Simulation summary

crystal; symmetry; system; experiment; functional; result
orthorhombic germanium telluride; Pnma, No. 62; (001) surface; -; r²SCAN+rVV10; surface energy 0.34 J/m2
monoclinic CuMn2O5; C2/c, No. 15; -; -; r²SCAN+U+rVV10; volume 9.6 Å³/atom
tetragonal BaPt3Si; P4mm, No. 99; -; -; r2SCAN; magnetic moment 0.00 μB/atom
tetragonal CaLa2Bi2; P4/mbm, No. 127; (310) surface; -; r2SCAN; work function 3.30 eV
orthorhombic V3Mo2B6; Cmmm, No. 65; -; -; r2SCAN; magnetic moment 0.00 μB/atom
hexagonal Hf2GaN; P6_3/mmc, No. 194; -; -; r2SCAN; magnetic moment 0.00 μB/atom
Mg3P2; Ia-3; (111) surface; -; r2SCAN; surface energy 0.67 J/m2
orthorhombic Cs2Se3; Cmc2_1, No. 36; -; volume = 37.86 Å³/atom (diffraction); r²SCAN+rVV10; volume 37.0 Å³/atom